crystal; space group; system; theory; remark; result; measured
SnGePb8; R3m; -; rev-vdW-DF2; -; formation energy 0.26 eV per atom; -
wurtzite MgS; -; -; DFT-PBEsol; -; bulk modulus 58 GPa; MgS (Fm-3m): bulk modulus = 78.9 GPa (powder, high-pressure equation of state)
w-BN; P6₃mc; -; HSE06@PBE; -; theoretical smallest direct gap 9.989 eV; BN (hexagonal (layered), P63/mmc): smallest direct gap = 6.42 eV (film, 300 K, photocurrent excitation spectroscopy)
PdPtNi₂O₄; C2/m; under biaxial strain of -1.2% in the (100) plane; DFT (LDA); -; "lattice constant a 11.99 Å; lattice constant b 2.778 Å; lattice constant c 4.842 Å; density 10.03 g/cm³; mean distance to the nearest neighbour 1.912 Å; shortest distance from Pd to its first shell of neighbours 1.972 Å"; -
Ge₂Si₃C₃Sn₂; R3m; -; DFT (LDA); doubtful; density of states within about 0.2 eV of the Fermi level 0.150 states/eV per atom; -
TlInSeTe; Ima2; under biaxial strain of +1% in the (010) plane; DFT-PBEsol; -; "longest distance from Tl to its first shell of neighbours 3.525 Å; strain normal to the (010) plane -0.855 %"; -
MoTe₄Br; -; 2D sheet, uniaxial strain εyy = -1%, y in-plane and ⊥ shortest lattice vector; DFT-r2SCAN; -; electron affinity 4.04 eV; -
Fe₂O₃; R3̄c; uniaxial strain ε = -3% along [0001]; rigid-ion Morse (force field); -; "energy relative to the unstrained cell 6.779 meV/atom; uniaxial stress, positive in tension -7.468 GPa"; -
ZnSiO₃; R32; uniaxial strain ε = +1.5% along [112̄0]; rigid-ion Morse (force field); -; volume 9.0 Å³ per atom; unstrained ZnSiO3 (C2/c): volume = 11.05 Å³/atom (diffraction)
Ge2SbGaTe5; P3m1; +0.8% biaxial strain in the (0001) plane; rev-vdW-DF2; -; "lattice constant a 4.228 Å; lattice constant c 16.61 Å; density 6.292 g/cm³; mean distance to the nearest neighbour 2.936 Å; shortest distance from Sb to its first shell of neighbours 3.009 Å; longest distance from Sb to its first shell of neighbours 3.194 Å"; -
YIn₃; Pm3̄m; in the unit cell of YTl₃; DFT-PBEsol; -; "density of states within about 0.2 eV of the Fermi level 0.472 states/eV per atom; shear modulus (Hill average) 22.85 GPa; Young's modulus (Hill average) 58.76 GPa; elastic constant C11 75.56 GPa; elastic constant C12 30.79 GPa; elastic constant C44 23.17 GPa"; -
ordered Mg₀.₇₅Zn₀.₂₅O; Cmmm; -; DFT (LDA); -; theoretical band gap 3.62 eV; -
SnSb₂Te₄; -; 2D sheet; DFT-PBEsol; -; theoretical band gap 0.59 eV; -
CrMoO₆; P4/mmm; -; DFT-PBEsol; -; volume 12.6 Å³ per atom; -
ordered Hf₀.₁₂₅Ti₀.₈₇₅Si; Pm; under biaxial strain of -1.5% in the (001) plane; DFT-PBEsol; -; volume 14.6 Å³ per atom; -
CoNi₃Sn₄; R3; -; DFT-PBE; -; density of states within about 0.2 eV of the Fermi level 0.620 states/eV per atom; -
B2 ScRu; Pm3̄m; uniaxial strain ε = -3% along [110]; AM05+SOC; -; "density of states within about 0.2 eV of the Fermi level 0.910 states/eV per atom; mean Fermi velocity 5.092 10⁵ m/s"; -
WSe₂; -; 2D sheet; HSE03; -; theoretical band gap 1.84 eV; -
Sc₃BiO₆; R3̄; R3 ordered phase, 12% dissimilar pairs; DFT-PBE; -; electron effective mass 1.50 electron masses; -
HgCdSeTe; R3m; -; DFT-PBE; -; formation energy -0.18 eV per atom; -
TiAlSb2; P-4m2; -; SevenNet-l3i5 (machine-learned potential); -; bulk modulus 48 GPa; -
Ti4TaC5; I4/mmm; on the lattice of Zr4TaC5; MS2; -; density of states within about 0.2 eV of the Fermi level 0.225 states/eV per atom; -
Nb₂IrNiSi₂; R3̄m; -; MACE-MPA-0 (machine-learned potential); -; bulk modulus 134 GPa; -
Bi2RuFeO6; R3; -; DFT-PBEsol; -; volume 12.1 Å³ per atom; -